{"formula": "molybdenum(IV) telluride (MoTe2)", "case": "free-standing 2D crystal", "xc": "Stillinger-Weber (force field)", "average in-plane Young's modulus Y_2D [N/m]": 80.40}
{"formula": "Ni4GeSi3", "sg": "R3", "xc": "PET-OMat-S (machine-learned potential)", "frequency of the lowest Γ-point optical mode (negative values denote imaginary frequencies) [cm-1]": 105.3}
{"formula": "NaCl-type tin monotelluride", "case": "cell parameters taken from PbTe", "lab value": "unstrained SnTe (NaCl type, Fm-3m): band gap = 0.3 eV", "xc": "HSE06 hybrid DFT", "computed E_g [eV]": 0.3}
{"formula": "cubic tricesium antimonide", "case": "ε_[110] = -1%, uniaxial", "xc": "PBE+rVV10L", "remark": "doubtful", "harmonic mean of the directional hole effective masses [m_e]": 0.711}
{"formula": "Zn2Ca2S3Se", "sg": "P3m1", "xc": "DFT (PBE)", "average high-frequency dielectric constant": 5.045, "directionally averaged long-wavelength refractive index": 2.246, "frequency of the lowest Γ-point optical mode (negative values denote imaginary frequencies) [cm-1]": 12.27}
{"formula": "ZrTiO4", "sg": "I41/amd", "lab value": "ZrTiO4 (alpha-PbO2 type, Pbcn): static permittivity = 42.4 (ceramic, at 8.3 GHz)", "xc": "DFT (PBEsol)", "static dielectric constant κ": 22}
{"formula": "Cu2La", "sg": "P6/mmm", "xc": "DFT (PBEsol)", "product of resistivity and electron mean free path in the ab plane [10⁻¹⁶ Ω m²]": 9.547, "ρλ product along [001] [10⁻¹⁶ Ω m²]": 15.80}
{"formula": "Ba2TiSi2O8", "sg": "P4bm", "case": "+3% biaxial strain in the (001) plane", "lab value": "unstrained Ba2TiSi2O8 (P4bm): volume = 14.55 Å³/atom (diffraction)", "xc": "MACE-MPA-0 (machine-learned potential)", "average volume per atom [A^3/atom]": 16}
{"formula": "CuAl", "sg": "R-3m", "case": "biaxial ε_∥ = +0.5%, (10-10) plane", "xc": "DFT (PBE)", "remark": "doubtful", "mean Fermi speed [10⁵ m/s]": 7.682}
{"formula": "vacancy-ordered double perovskite potassium hexabromostannate(IV)", "sg": "Fm-3m", "case": "biaxial ε_∥ = +0.75%, (001) plane", "xc": "DFT (PBEsol)", "E_strain [meV atom⁻¹]": 0.137, "average in-plane stress (tensile positive) [GPa]": 0.130}
{"formula": "TaWS3Se", "sg": "P3m1", "xc": "optB88-vdW", "density of electronic states g(E) within roughly 0.2 eV on either side of the Fermi level [states/eV per atom]": 0.426}
{"formula": "Ga2SeS", "case": "free-standing 2D crystal", "xc": "PBE+D3(BJ)", "m_e* [m_e]": 0.19}